Simulation summary

Compound; Symmetry; Case; expt.; Method; Remark; Atomic volume [A^3/atom]
antimony telluride (Sb2Te3); R-3m; P = 6 GPa; Sb2Te3 (R-3m) at ambient pressure: volume = 31.24 Å³/atom (diffraction); PBE+D3(BJ); -; 28.3
Cs2ZnS2; Ibam; -; -; PBE+D3(BJ); -; 31.5
CdGa2Bi2; Cmmm; -; -; MACE-MPA-0 (machine-learned potential); -; 27.6
Lu4ScGaAl2O12; R3; -; -; r²SCAN+rVV10; -; 11.4
SnSSe; P-3m1; -; -; r²SCAN+rVV10; -; 24.6
ordered In0.5Ga0.5Se; R3m; +1% equibiaxial strain in (0001); -; PET-OMat-S+D3(BJ) (machine-learned potential); -; 27.2
Hf2WTiO8; Pm; -2.4% equibiaxial strain in (001); -; DFT-PBEsol; -; 11.4
Ti2TaWCo8; R3m; -1% biaxial strain in the (0001) plane; -; EAM (force field); -; 12.8
CrGeTe2; Pnnm; -0.8% biaxial strain in the (001) plane; -; PET-OMat-S (machine-learned potential); -; 25.7
La-123 (La-123); -; +3% equibiaxial strain in (001); -; PET-MAD-S 1.6 (machine-learned potential); -; 14.3
L12 NbRu3; -; -; -; DFT-PBE; -; 14.7
Co3Ni2Si10; C2/m; -3% uniaxial strain along [100]; -; PET-OMat-S (machine-learned potential); -; 12.8
Ba2FeI6; Fm-3m; -; -; SevenNet-l3i5 (machine-learned potential); -; 37.7
Pb4CI4; I4/mmm; -; -; DFT (LDA); -; 29.8
SnSi2O6; C2; -; -; rSCAN; -; 14.0
ordered Ge0.375Si0.625; Pmm2; -; -; DFT-PBEsol; -; 21.1
TaAgO3; Pm-3m; -; TaAgO3 (R3c): volume = 12.10 Å³/atom (diffraction); WC; -; 12.5
TiGe; F-43m; -; -; DFT-PBE; -; 24.9
ordered Cd0.25Zn0.75; Pmm2; uniaxially strained by +1.6% along [010]; -; DFT-PBEsol; doubtful: it relaxed to a cell whose proportions differ from the given one's by over 8%; 15.3
HgCd7S6Te2; P3m1; +2% equibiaxial strain in (0001); -; Stillinger-Weber (force field); -; 27.6
fcc gold; -; -; volume = 16.96 Å³/atom (diffraction); r²SCAN+D3(BJ); -; 17.3
SiGe; P1; -; -; Tersoff (force field); -; 19.5
CsBa2AsBr2; P-6m2; -; -; DFT-PBEsol; -; 39.8
3C-silicon carbide; -; -; volume = 10.35 Å³/atom (diffraction); DFT (LDA); -; 10.2
titanium orthosilicate (TiSiO4); F-43m; P = 6 GPa; -; rigid-ion Morse (force field); -; 19.0
Sr3TiMoO7; I4mm; +2% equibiaxial strain in (100); -; DFT-PBE; -; 13.8
TaW; Cmmm; uniaxially strained by -1.5% along [010]; -; MACE-MPA-0 (machine-learned potential); -; 16.9
Co3Al; P-6m2; -; -; DFT-PBEsol; -; 11.1
In3Ga3Al2As8; P3m1; -1.2% equibiaxial strain in (0001); -; DFT-PBE; -; 25.4
MoSi2-type Au2Al; -; uniaxially strained by -3% along [001]; -; PBE+D3(BJ); -; 16.1
BaSrZr2O6; Amm2; +1.6% biaxial strain in the (100) plane; -; rigid-ion Morse (force field); doubtful; 15.0
BaAg2ZrTe4; Cmm2; uniaxially strained by +1% along [100]; -; DFT-PBE; -; 35.7